TiRuIrAl (space group No. 99) (ε_[110] = -1%, uniaxial) was studied in DFT (PBE), where its volume per atom equals 14.2 Å³ per atom.

Within SevenNet-l3i5 (machine-learned potential), Mg2HfSnO6 (space group No. 225) (under 4.5 GPa) is found to have a volume per atom of 12.9 Å³ per atom.

Li2YTe2F (space group Cmmm) was studied in PET-MAD-S 1.6 (machine-learned potential), where its volume per atom equals 26.8 Å³ per atom.

GeSb2S2Te2 (space group No. 119) was studied in DFT (PBEsol), where its volume per atom equals 25.7 Å³ per atom.

SnHfSi2O8 (space group No. 47) was studied in DFT (PBEsol), where its volume per atom equals 10.1 Å³ per atom.

Within PET-MAD-S 1.6 (machine-learned potential), rocksalt PbSe (space group No. 225) (ε_[110] = +0.8%, uniaxial) is found to have a volume per atom of 29.7 Å³ per atom. Experimentally, unstrained PbSe (Fm-3m) has a volume of 28.67 Å³/atom (298 K, diffraction).

wurtzite CdSe (space group No. 186) was studied in DFT (PBEsol), where its volume per atom equals 28.1 Å³ per atom. Experiment gives it a volume of 28.05 Å³/atom (diffraction).

CrSi2-type WAl2 was studied in revTPSS, where its volume per atom equals 15.1 Å³ per atom.

Within MACE-MPA-0 (machine-learned potential), LaGeNO2 (space group Pmma) is found to have a volume per atom of 12.0 Å³ per atom.

Na2MgCoF6 (space group No. 123) was studied in PBE+U, where its volume per atom equals 12.7 Å³ per atom.

Nd6NiGe2S14 (space group No. 143) was studied in DFT (PBE), where its volume per atom equals 22.6 Å³ per atom.

BiSbO4 (space group No. 14) was studied in DFT (PBEsol), where its volume per atom equals 14.7 Å³ per atom. As measured, BiSbO4 (C2/c) has a volume of 12.86 Å³/atom (293 K, diffraction).

Within DFT (PBEsol), ScInGa2O6 (space group R3) (+0.75% biaxial strain in the (0001) plane) is found to have a volume per atom of 10.9 Å³ per atom.

LaSb5O12 (space group No. 166) (biaxial ε∥ = -2.4%, (0001) plane) was studied in CHGNet 0.3.0+D3(BJ) (machine-learned potential), where its volume per atom equals 13.6 Å³ per atom. Experiment gives unstrained LaSb5O12 (R-3m) a volume of 13.96 Å³/atom (293 K, diffraction).

Within PBE+U, BaSrCo2F8 (space group No. 11) is found to have a volume per atom of 15.2 Å³ per atom.

LiZn4PBi2 (space group P4/mmm) (at 1.5 GPa) was studied in PET-MAD-S 1.6 (machine-learned potential), where its volume per atom equals 26.1 Å³ per atom.

Within SevenNet-l3i5 (machine-learned potential), Mn3Co2Ni (space group No. 123) is found to have a volume per atom of 12.1 Å³ per atom.

B1 CsF (biaxial ε∥ = +3%, (001) plane) was studied in rev-vdW-DF2, where its volume per atom equals 29.0 Å³ per atom. Experiment gives unstrained CsF (Fm-3m) a volume of 27.11 Å³/atom (diffraction).

Within DFT-LDA, AsGaSe2Te (space group No. 160) is found to have a volume per atom of 23.3 Å³ per atom.

In2Ga5P7 (space group No. 160) was studied in DFT (PBE), where its volume per atom equals 22.8 Å³ per atom.

ZnS (space group No. 156) was studied in MACE-MPA-0+D3(BJ) (machine-learned potential), where its volume per atom equals 19.5 Å³ per atom. Experimentally, ZnS (10-layer polytype, P63mc) has a volume of 19.76 Å³/atom (diffraction).

Within MACE-MPA-0 (machine-learned potential), ZrTiN2 (space group No. 156) is found to have a volume per atom of 10.9 Å³ per atom.

TaVO5 (space group No. 6) (under 3 GPa) was studied in PET-MAD-S 1.6 (machine-learned potential), where its volume per atom equals 12.0 Å³ per atom. Measurements on TaVO5 (Pnma) at ambient pressure find a volume of 16.19 Å³/atom (diffraction).

Within PET-OMat-S (machine-learned potential), WSiC2 (space group P-4m2) is found to have a volume per atom of 11.8 Å³ per atom.

Within DFT-LDA, PbGe2C (space group No. 160) (biaxial ε∥ = +0.8%, (11-20) plane) is found to have a volume per atom of 19.6 Å³ per atom.

Within EAM (force field), FeCo3PdNi3 (space group P-4m2) is found to have a volume per atom of 11.7 Å³ per atom.

Within SevenNet-0 (machine-learned potential), TiWN (space group No. 156) is found to have a volume per atom of 11.9 Å³ per atom.

Mg3In3Si2 (space group No. 6) (biaxial ε∥ = -1.2%, (001) plane) was studied in DFT (PBE), where its volume per atom equals 22.7 Å³ per atom.

Within rigid-ion Morse (force field), rutile SnO2 (space group P42/mnm) (-1% biaxial strain in the (001) plane) is found to have a volume per atom of 11.8 Å³ per atom. Experiment gives unstrained SnO2 (P42/mnm) a volume of 11.91 Å³/atom (diffraction).

Nb2W2Se5Te3 (space group No. 156) was studied in rev-vdW-DF2, where its volume per atom equals 23.0 Å³ per atom.

Within MACE-MPA-0 (machine-learned potential), AlTaO4 (space group No. 36) (biaxial ε∥ = +2.25%, (001) plane) is found to have a volume per atom of 12.5 Å³ per atom. In the lab, unstrained AlTaO4 (C2/m) shows a volume of 11.73 Å³/atom (diffraction).

NaGaO2 (space group P63/mmc) was studied in DFT (PBE), where its volume per atom equals 12.8 Å³ per atom. Measurements on NaGaO2 (Pna21) find a volume of 13.12 Å³/atom (diffraction).